Simulation summary

| crystal | symmetry | functional | mean atomic volume [Å^3/atom] | measured |
|---|---|---|---|---|
| (NH4)2K10LiZn6RhF28 | P1, #1 | r2SCAN+rVV10 | 12 | - |
| ZnS | Pa-3, #205 | HSE06 | 18 | ZnS (4-layer polytype, P63mc): volume 19.81 Å³/atom (diffraction) |
| BaNb2O6 | Cm, #8 | r2SCAN | 14 | BaNb2O6 (P21/c): volume 13.86 Å³/atom (diffraction) |
| MgSc7S8 | Fm-3m, #225 | r2SCAN | 18 | - |
| SmCuO3 | Pnma, #62 | r2SCAN+U | 12 | - |
| AgAuGaAlTe4 | I-4 | HSE06 | 30 | - |
| Zn4In2Te5 | I41/amd, #141 | r2SCAN+rVV10 | 30 | - |
| NaLi7Mg4Cd4Bi8 | I-4m2, #119 | r2SCAN+rVV10 | 26 | - |
| Ge17Si3Se36S4 | P222, #16 | HSEsol | 43 | - |
| MgPdCu2AuBi | Cm, #8 | PBEsol | 17 | - |
| YTe | Cmcm, #63 | r2SCAN | 29 | YTe (Fm-3m): volume 28.57 Å³/atom (diffraction) |
| YScO4H2 | R-3m | r2SCAN | 11 | - |
| α-NaFeO2 | R-3m | r2SCAN+U | 11 | NaFeO2 (Pna21): volume 13.60 Å³/atom (diffraction) |
| KNaScInO4 | P21/m, #11 | r2SCAN | 13 | - |
| YZr6N8 | Fm-3m | r2SCAN | 13 | - |
| Bi2MnTiO6 | P21, #4 | r2SCAN+U | 13 | - |
| CuAuGa2Te4 | Pc, #7 | r2SCAN | 29 | - |
| NaCaGa3P4 | Pmm2, #25 | r2SCAN | 21 | - |
| SiOS | P212121 | r2SCAN+D4 | 17 | - |
| PtZn4 | Cm, #8 | r2SCAN | 15 | - |
| CrNiAl2 | P4/mmm, #123 | r2SCAN | 13 | - |
| IrAlSi6 | R-3 | HSEsol | 16 | - |
| Co3Ti15N11 | P4/mmm, #123 | r2SCAN | 11 | - |
| LiGa2Al3O8 | P4332 | r2SCAN | 9 | - |